Simulation summary

Compound	Symmetry	System	Method	Result	observed
Pd6Ge2Sb	P31m	Al substituting for Sb, 1 in 6	r²SCAN	mean density of states in a window of roughly ±0.4 eV centred on EF 0.196 states/eV per atom	-
Ta2NbW3	C2/m, no. 12	-	PBEsol	mean density of states in a window of roughly ±0.4 eV centred on EF 0.699 states/eV per atom	-
HfTe	P-6m2	-	LDA	mean density of states in a window of roughly ±0.4 eV centred on EF 0.220 states/eV per atom	-
Pt3B	P6_322, no. 182	point defect S_B, 1 out of 6	MVS	mean density of states in a window of roughly ±0.4 eV centred on EF 0.438 states/eV per atom	-
Hf4CoAg	P4/mmm, no. 123	point defect Au_Ag, 1 out of 4	r²SCAN+rVV10	mean density of states in a window of roughly ±0.4 eV centred on EF 0.621 states/eV per atom; near-EF spin polarization -2.49 %; net spin magnetic moment per cell 3.961 Bohr magnetons; maximum atom-resolved spin moment 1.373 Bohr magnetons	-
Au6In3Sb2	P21/c	-	OFR2	mean density of states in a window of roughly ±0.4 eV centred on EF 0.331 states/eV per atom	-
ordered TaW0.5Mo0.5	Fm-3m, no. 225	substitutional vanadium impurity at the molybdenum site, 1 out of 8	PBEsol	mean density of states in a window of roughly ±0.4 eV centred on EF 0.786 states/eV per atom	-
Sc3Zn9Al2	C2/m	-	vdW-DF2	mean density of states in a window of roughly ±0.4 eV centred on EF 0.478 states/eV per atom	-
BaMg2	P6_3/mmc, no. 194	neutral point defect V_Mg (6-fold site), 36-atom supercell	HSE06	mean density of states in a window of roughly ±0.4 eV centred on EF 0.700 states/eV per atom	-
TiSnPt2Se8	P3m1	neutral Se vacancy (site 1 of 8), 36-atom cell	r²SCAN+D3(BJ)	mean density of states in a window of roughly ±0.4 eV centred on EF 0.280 states/eV per atom	-
Mg3Y3PdGa2	P31m, no. 157	neutral point defect V_Y, 27-atom supercell	PBEsol	mean density of states in a window of roughly ±0.4 eV centred on EF 0.773 states/eV per atom	-
CoAl6Si2	P31m	Ge substituting for Si, 1 in 12	LDA	mean density of states in a window of roughly ±0.4 eV centred on EF 0.266 states/eV per atom	-
Rh7Sn	Fm-3m, no. 225	point defect In_Sn, 1 out of 4	r²SCAN+SOC	mean density of states in a window of roughly ±0.4 eV centred on EF 1.043 states/eV per atom	-
CaZn11	I4_1/amd, no. 141	point defect Ga_Zn (site 3 of 3), 1 out of 22	PBEsol	mean density of states in a window of roughly ±0.4 eV centred on EF 0.211 states/eV per atom	-
Zr3Cr8Al	P3m1, no. 156	neutral point defect V_Zr (next to 12 Cr and 4 Zr), 36-atom supercell	r²SCAN+rVV10	mean density of states in a window of roughly ±0.4 eV centred on EF 1.036 states/eV per atom	-
full-Heusler Co2FeAl	-	-	LDA	mean density of states in a window of roughly ±0.4 eV centred on EF 0.681 states/eV per atom; near-EF spin polarization -33.56 %; maximum atom-resolved spin moment 2.622 Bohr magnetons	CoFe0.5Al0.5 (Pm-3m): ordered moment = 2.68 μB (film, 10 nm, for Fe, 300 K, XMCD sum rules)
PdAu14In	Amm2, no. 38	neutral point defect V_Au (site 4 of 7), 32-atom supercell	r²SCAN	mean density of states in a window of roughly ±0.4 eV centred on EF 0.274 states/eV per atom	-
WCrCo2	P4/mmm	Hf substituting for W, 1 in 8	PBEsol	mean density of states in a window of roughly ±0.4 eV centred on EF 0.996 states/eV per atom	-
Hf4IrZn3	Pmmm, no. 47	neutral point defect Ir_Hf (next to 8 Zn), 32-atom supercell	PBEsol	mean density of states in a window of roughly ±0.4 eV centred on EF 0.656 states/eV per atom	-
FeIr3	Pm-3m, no. 221	-	HSE06	mean density of states in a window of roughly ±0.4 eV centred on EF 0.627 states/eV per atom; near-EF spin polarization 1.74 %; maximum atom-resolved spin moment 3.638 Bohr magnetons	-
MoNi3	P63/mmc	neutral Mo vacancy, 24-atom cell	LDA	mean density of states in a window of roughly ±0.4 eV centred on EF 0.885 states/eV per atom	-
Mg2RuPt9	P4/mmm, no. 123	point defect Ag_Pt (site 3 of 4), 1 out of 18	r²SCAN	mean density of states in a window of roughly ±0.4 eV centred on EF 0.881 states/eV per atom	-
LiWF6	Fm-3m, no. 225	point defect Br_F, 1 out of 24	SOGGA	mean density of states in a window of roughly ±0.4 eV centred on EF 0.975 states/eV per atom	-
La2Ir4Sn3Ge	P-4m2, no. 115	neutral point defect H_i, 30-atom supercell	r²SCAN+SOC	mean density of states in a window of roughly ±0.4 eV centred on EF 0.469 states/eV per atom	-
ScPt7	Fm-3m, no. 225	neutral point defect V_Sc, 32-atom supercell	HSE06	mean density of states in a window of roughly ±0.4 eV centred on EF 0.802 states/eV per atom	-
V2Pt3	I4/mmm	neutral Pt-on-V antisite, 25-atom cell	MS-B86bl	mean density of states in a window of roughly ±0.4 eV centred on EF 0.827 states/eV per atom	-
TiCr2	Fd-3m	Ag substituting for Ti, 1 in 8	PBEsol	mean density of states in a window of roughly ±0.4 eV centred on EF 0.887 states/eV per atom	-
Zr2B	C2/m, no. 12	-	HSE06	mean density of states in a window of roughly ±0.4 eV centred on EF 0.497 states/eV per atom; Voigt–Reuss–Hill shear modulus 85.19 GPa; polycrystalline Young's modulus (Hill) 210.6 GPa; ν_VRH 0.236; polycrystalline longitudinal elastic wave velocity vl 6.236 km/s; polycrystalline transverse sound velocity 3.666 km/s	-
Pt5Ni3	P4/mmm, no. 123	-	LDA	mean density of states in a window of roughly ±0.4 eV centred on EF 1.628 states/eV per atom; near-EF spin polarization -19.85 %; maximum atom-resolved spin moment 0.543 Bohr magnetons	-
Au9Ag2Sn	P4/mmm	neutral Sn-on-Au antisite (site 3 of 4), 24-atom cell	r²SCAN	mean density of states in a window of roughly ±0.4 eV centred on EF 0.288 states/eV per atom	-
LaRhP	I4_1md, no. 109	point defect Sb_P, 1 out of 10	HSE06	mean density of states in a window of roughly ±0.4 eV centred on EF 0.426 states/eV per atom	-
RhPt2Zn4	I4/mmm, no. 139	-	HSE06	mean density of states in a window of roughly ±0.4 eV centred on EF 0.216 states/eV per atom	-